MS2 run on Bi7O5F11 (C2) finished: volume per atom = 14.8 Å^3/atom [measured: volume = 14.85 Å³/atom (293 K, diffraction)]